Simulation summary

## tetragonal BaPbCu4O4 (I-4m2)
MACE-MPA-0+D3(BJ) (machine-learned potential) results
V/N: 15.7 Å^3/atom

## monoclinic TiTaAl6 (C2/m), -2% biaxial strain in the (001) plane
DFT-PBEsol results
V/N: 15.1 Å^3/atom

## cubic MgAgZnSi (F-43m)
DFT-PBEsol results
V/N: 16.4 Å^3/atom

## 19H-SiC, +2% biaxial strain in the (10-10) plane
non-SCC DFTB (tight binding) results
V/N: 10.9 Å^3/atom
measured: unstrained SiC (P3m1): volume = 10.34 Å³/atom (diffraction)